How well do first-principles methods describe CdCl2-type NiI2?

### Band gap
| source | value | notes |
|---|---|---|
| HSE06+D3 | 2.27 eV | calculated |
| vdW-DF3-opt2 | 0.17 eV | calculated |
| BEEF-vdW | 0.57 eV | calculated |
| HSE06 hybrid DFT | 2.35 eV | calculated |
| HSEsol | 2.19 eV | calculated |
| DFT-LDA | 0.00 eV | calculated |
| vdW-DF-cx | 0.14 eV | calculated |
| DFT (PBE) | 0.40 eV | calculated |
| GW (G0W0 from r2SCAN) | 2.16 eV | calculated |
| PBE0 | 3.17 eV | calculated |
| vdW-DF2 | 0.52 eV | calculated |
| DFT (PBEsol) | 0.10 eV | calculated |
| OFR2 | 0.64 eV | calculated |
| r2SCAN meta-GGA | 1.19 eV | calculated |
| experiment | 1.8 eV | single crystal, 100 K, photoconductivity |
| experiment | 1.4 eV | 300 K, photocurrent spectroscopy |
| experiment | 1.58 eV | optical gap, assuming an indirect gap, at 7 K, from a Tauc plot of photocurrent, on a thick exfoliated flake |

### Pressure slope of the gap
| source | value | notes |
|---|---|---|
| r2SCAN+U+rVV10 | -52.7 meV/GPa | calculated |
| experiment | -62 meV/GPa | single crystal, 298 K, charge-transfer gap, linear fit under pressure, near-IR absorption edge |

### Bulk modulus
| source | value | notes |
|---|---|---|
| r2SCAN+rVV10 | 25 GPa | calculated |
| r2SCAN+U+rVV10 | 24.1 GPa | calculated |
| r2SCAN meta-GGA | 17 GPa | calculated |
| experiment | 27.7 GPa | 300 K, Birch-Murnaghan fit, high-pressure X-ray diffraction |

### Static dielectric constant
| source | value | notes |
|---|---|---|
| PBE+D3 | 14.3 | calculated |
| HSEsol | 6.83 | calculated |
| PBE0 | 6.23 | calculated |
| HSE06+D3 | 7.34 | calculated |
| PBE+U | 6.75 | calculated |
| r2SCAN, with HSE06's ε∞ | 6.7 | calculated |
| r2SCAN+D3, with HSE06's ε∞ | 7.01 | calculated |
| r2SCAN+U+rVV10 and HSE06 | 7.2 | calculated |
| RPBE | 6.94 | calculated |
| r2SCAN+U+rVV10, with HSE06's ε∞ | 7.18 | calculated |
| r2SCAN+rVV10, with HSE06's ε∞ | 7.02 | calculated |
| DFT (PBEsol) | 20.3 | calculated |
| r2SCAN+D4, with HSE06's ε∞ | 6.95 | calculated |
| DFT (PBE) | 8.84 | calculated |
| experiment | 6.2 | along c, infrared reflectivity |

### Lattice constant c
| source | value | notes |
|---|---|---|
| BEEF-vdW | 20.96 Å | calculated |
| DFT-LDA | 18.03 Å | calculated |
| PBE+U | 23 Å | calculated |
| DFT (PBEsol) | 18.83 Å | calculated |
| rev-vdW-DF2 | 18.94 Å | calculated |
| DFT (PBE) | 21.54 Å | calculated |
| LAK | 20.63 Å | calculated |
| PBE0 | 22.3 Å | calculated |
| r2SCAN meta-GGA | 20.62 Å | calculated |
| optB86b-vdW | 19.03 Å | calculated |
| r2SCAN+D4 | 19.93 Å | calculated |
| rVV10 | 19.29 Å | calculated |
| HSE06 hybrid DFT | 22.26 Å | calculated |
| r2SCAN+U+rVV10 | 19.91 Å | calculated |
| experiment | 19.63 Å | CdCl2 type, X-ray diffraction |
| experiment | 19.6 Å | CdCl2 type |
| experiment | 19.83 Å | CdCl2 type |

### Cohesive energy
| source | value | notes |
|---|---|---|
| r2SCAN+rVV10 | 2.94 eV/atom | calculated |
| r2SCAN meta-GGA | 2.73 eV/atom | calculated |
| experiment | 2.48 eV per atom | heats of formation |